Calculations on PbSnF2I2 (P4mm) with PBEsol yield a m$_{e}$* of 0.37 m₀. With PBEsol, we obtain for InY$_{2}$AlN$_{4}$ (No. 115) an elastic stiffness coefficient c$_{33}$ of 113.5 GPa, an elastic stiffness coefficient c$_{44}$ of 44.49 GPa, a Poisson's ratio (Voigt–Reuss–Hill average) of 0.345, a longitudinal sound speed in the polycrystalline material of 5.889 km/s, a transverse elastic wave velocity in the polycrystal of 2.868 km/s and a Θ$_{D}$ (elastic) of 392.0 K. Calculations on W$_{2}$Ta$_{3}$ (No. 69) with rev-vdW-DF2 yield a density of states within about 0.2 eV of the Fermi energy of 0.852 states/eV per atom. With PBE, we obtain for VMoSe$_{4}$ (No. 187) (in the unit cell of NbMoSe$_{4}$) a net magnetization of 0.15 μB per atom. With rev-vdW-DF2, we obtain for MnPS3 (C2/m) (-1.5% biaxial strain in the (001) plane) a lattice parameter a of 5.904 Å, a lattice constant b of 10.24 Å, a c lattice constant of 6.726 Å, a theoretical density of 3.108 g cm⁻³, a mean distance to the closest neighbouring atom of 2.140 Å and a shortest S–neighbor distance in the first coordination shell of 2.037 Å. Measurements on MnPS3 (C2/m) find a = 6.077, b = 10.524, c = 6.796 Å (on the paper's own axes). With PET-MAD-S 1.6 (machine-learned potential), we obtain for ferroelectric LiTaO3 (R3c) a bulk elastic modulus of 127 GPa. Measurements on LiTaO3 (R3c) find a bulk modulus of 125.9 GPa (single crystal, 298 K, constant E, Reuss value from measured single-crystal elastic constants). With PBEsol, we obtain for Cu (Fm-3m) a theoretical density of 9.365 g cm⁻³, a mean distance to the closest neighbouring atom of 2.516 Å, a lattice parameter a of 3.559 Å and a mean distance d$_{avg}$ of the 12 nearest atoms from the Cu site of 2.516 Å. As measured, it has a density of 8.96 g/cm³ (cubic, 298 K) and a = 3.62 Å (fcc). With PBE, we obtain for CdInS2Br (C2/m) a m$_{e}$* of 0.19 m₀. Calculations on PbHg2S2Se (P3m1) with PET-MAD-S 1.6 (machine-learned potential) yield an average volume per atom of 30.3 Å³/atom. Calculations on NaLi$_{2}$O$_{3}$ (No. 38) with MACE-MPA-0 (machine-learned potential) yield a bulk elastic modulus of 46 GPa. With LDA, we obtain for Heusler FeCo$_{2}$Ge (No. 225) (at 2.5 GPa) a net magnetization of 1.32 μB per atom. Experiment gives FeCo2Ge (Fm-3m) at ambient pressure a net moment of 1.44 μB/atom. Calculations on ordered LiIn$_{0.5}$Al$_{0.5}$ (No. 225) (in the unit cell of Li$_{2}$AgAl) with PET-MAD-S 1.6 (machine-learned potential) yield a Voigt–Reuss–Hill shear modulus of 34.16 GPa, a Hill Young's modulus E$_{H}$ of 85.81 GPa, an elastic stiffness coefficient c$_{11}$ of 71.82 GPa, an elastic stiffness coefficient c$_{12}$ of 51.98 GPa, an elastic stiffness coefficient c$_{44}$ of 72.94 GPa and a Poisson's ratio (Voigt–Reuss–Hill average) of 0.256.